- V2MoZn in P4/nmm: r2SCAN volume 14 Å³/atom
- intermetallic Ti3Ag in Pm-3n, under biaxial strain of -1% in the (001) plane: HSE06 volume 17 Å³/atom [experiment: unstrained Ti3Ag (P4/mmm): volume 17.31 Å³/atom (diffraction)]
- ordered Mg0.25Zn0.75O in I4/mmm: PBEsol volume 10 Å³/atom
- intermetallic BaIrNiCu in R3m, under biaxial strain of +0.8% in the (0001) plane: LDA volume 20 Å³/atom
- Ga2Te3 in I41md: rev-vdW-DF2 volume 36 Å³/atom
- Ti3C2Si in P63/mmc: PBEsol volume 12 Å³/atom [experiment: volume 11.89 Å³/atom (diffraction)]
- ordered Cd0.5Zn0.5S0.25Te0.5Se0.25 in Pm: Stillinger-Weber (force field) volume 27 Å³/atom
- barium magnesium bismuth fluoride BaMgBiF in P4/nmm, under biaxial strain of +1% in the (001) plane: r2SCAN volume 27 Å³/atom
- AlSb3Nb4O16 in P1: HSE06 (remark: doubtful: the cell isn't fully relaxed) volume 15 Å³/atom
- Tl2PdCl3Br in Amm2: MACE-MPA-0 (machine-learned potential) volume 35 Å³/atom
- ordered InAl0.5Ga0.5Se3 in P1, external pressure of 2 GPa: PBEsol volume 25 Å³/atom
- intermetallic RuNi8 in I4/mmm: HSE06 volume 12 Å³/atom
- Pt2ZrSSe5 in P3m1, uniaxial [0001] strain of +0.75%: HSE06+D3(BJ) volume 20 Å³/atom
- intermetallic Nb6WZn in I4/mmm: r2SCAN volume 17 Å³/atom
- rutile-type CaBr2: HSE06 volume 34 Å³/atom [experiment: CaBr2 (Pnnm): volume 32.74 Å³/atom (diffraction)]
- silver zinc tin sulfide Ag2ZnSnS4 in Pc: HSE06 volume 23 Å³/atom